Simulation summary

Formula & Symmetry & Case & Method & Remark & Theoretical band gap [eV] & experimental value \\
\hline
monoclinic Mg$_2$Pt & C2/c, No. 15 & - & HISS & - & 0.00 & - \\
monoclinic NaAlSe$_2$ & C2, No. 5 & -1.2% [010] uniaxial strain & LMBJ & - & 4.79 & - \\
rhombohedral Na$_2$TaBiO$_6$ & R3, No. 146 & - & r²SCAN & - & 1.78 & - \\
monoclinic ZnCd$_3$S$_2$Te$_2$ & Cm, No. 8 & - & optB88-vdW & - & 0.42 & - \\
Zr2TiAg3Zn3In3 & Cmm2 & - & r²SCAN & - & 0.00 & - \\
monoclinic MgBe$_2$SeS$_2$ & Cc, No. 9 & - & TPSSh & - & 3.61 & - \\
triclinic Be$_2$Zn$_3$CdSeS$_3$Te$_2$ & P1, No. 1 & - & r²SCAN & - & 1.95 & - \\
Ag2ZnSiS2Se2 & Fmm2 & - & HSE & - & 1.56 & - \\
tetragonal Cu$_2$SnGeAs$_4$ & I$\bar{4}$, No. 82 & - & HSE & - & 0.00 & - \\
tetragonal LiBS$_2$ & I$\bar{4}$2d, No. 122 & - & HSE & - & 3.40 & - \\
hexagonal FeSi & P6/mmm, No. 191 & - & GGA-PBEsol & - & 0.00 & FeSi (B20, P213): band gap 0.05 eV (at low temperature, approximate) \\
SnHg2ZnTe4 & P-4m2 & - & HSE & - & 0.47 & - \\
monoclinic Sc$_2$CuAgSn$_2$S$_6$ & Cm, No. 8 & +1% [100] uniaxial strain & CAM-B3LYP & - & 3.93 & - \\
tetragonal LiAgB$_2$Se$_4$ & I$\bar{4}$, No. 82 & - & DD-r²SCANH & - & 3.10 & - \\
orthorhombic Ca$_3$SiO & Imma, No. 74 & - & N12-SX & - & 0.47 & band gap 0.87 eV (powder, diffuse reflectance) \\
Sc2N & P63mc & - & OFR2 & - & 0.00 & - \\
orthorhombic Rb$_2$P$_5$N & Fmmm, No. 69 & - & HSE & - & 1.30 & - \\
cubic VMnFeSn & F$\bar{4}$3m, No. 216 & - & GGA-PBEsol & - & 0.00 & - \\
B20 RuGe & P2$_1$3, No. 198 & - & evGW@r²SCAN & doubtful & 0.35 & band gap 0.15 eV (B20 cubic, ceramic, electrical resistivity) \\
WZ GaAs & - & (11$\bar{2}$0) plane strained biaxially by -1.5% & WC & - & 0.41 & unstrained GaAs (phase not stated): band gap 1.42 eV (crystalline material) \\
ZrZnCu & P-6m2 & on the lattice of ZrAuCu & r²SCAN & - & 0.00 & - \\
rhombohedral In$_2$GaAl$_2$Sb$_5$ & R3m, No. 160 & - & rVV10 & - & 0.00 & - \\
AuCuSb2Se4 & I-4 & - & HSE & - & 0.74 & - \\
W3VN4 & Pm & - & HSE & - & 0.00 & - \\